SevenNet-l3i5 (machine-learned potential) predicts that ordered Rb1.5Na1.5As (R-3m, #166) has a volume per atom of 38.7 Å³/atom. As measured, MoSnO4 (P213) has a highest zone-centre phonon of 911 cm⁻¹ (nanostructure, Raman). r2SCAN predicts that MoSnO4 (P213) (+3% biaxial strain in the (001) plane) (remark: without LO-TO splitting) has an ω_max(Γ) of 935 cm-1. WC predicts that GaPt2Mg (I4/mmm, #139) has a (ρλ)_ab of 20.45 10⁻¹⁶ Ω m² and a ρλ product along [001] of 6.850 10⁻¹⁶ Ω m². r2SCAN gives Zr2CrIr (Cmmm) a volume per atom of 17.6 Å³/atom. HSE06 gives Sc3Sb2S (P-3m1, #164) a volume per atom of 22.4 Å³/atom. HSE06 gives TaAuO3 (R-3c, #167) (using the AgTaO3 cell parameters) (remark: without LO-TO splitting) an ω_max(Γ) of 911 cm-1. PBEsol gives Cs2PoBr5Cl (I4mm, #107) a shear modulus (VRH average) of 6.05 GPa, a modulus of elasticity (Hill average) of 15.31 GPa, a highest Gamma-point phonon wavenumber of the calculated cell of 241.6 cm-1, a Cs2PoBr6–Cs2PoCl6 mixing energy (Fm-3m endmembers as reference) of 2.130 meV/atom, a Poisson's ratio (Voigt–Reuss–Hill average) of 0.266 and a speed of sound (longitudinal, polycrystalline) of 2.018 km/s. PET-OMat-S (machine-learned potential) gives Ru2Si (P-62m, #189) a ΔHf of -0.29 eV atom⁻¹. HSEsol gives GaNiMo2 (F-43m, #216) (using the Fe2NiGa cell parameters) (remark: without LO-TO splitting) an ω_max(Γ) of 325 cm-1. r2SCAN predicts that B3N2As (I-4m2) (+1.5% uniaxial strain along [110]) has a volume per atom of 8.3 Å³/atom. optPBE-vdW predicts that InAgMgTe3 (Cm, #8) has a shear modulus (VRH average) of 11.56 GPa, a modulus of elasticity (Hill average) of 31.21 GPa, a Poisson's ratio (Voigt–Reuss–Hill average) of 0.350, a speed of sound (longitudinal, polycrystalline) of 3.183 km/s and a polycrystalline shear wave velocity of 1.528 km/s. HISS gives AgTl2AlF6 (Fm-3m) a theoretical bandgap energy of 5.74 eV.